First-principles data

At the HSE06 level, Al$_{8}$As$_{7}$P (F$\bar{4}$3m) shows an average volume per atom of 22.6 Å³/atom. According to r2SCAN+U+rVV10, CuNiCr$_{2}$O$_{8}$ (P$\bar{1}$) has an average volume per atom of 11.5 Å³/atom. At the r2SCAN level, Ba$_{16}$Al$_{31}$AsO$_{64}$ (P1) shows an average volume per atom of 14.9 Å³/atom. Measurements on Ca2MgWO6 (P21/c) find a volume of 11.60 Å³/atom (293 K, diffraction). At the r2SCAN level, double perovskite calcium magnesium tungstate shows an average volume per atom of 11.6 Å³/atom.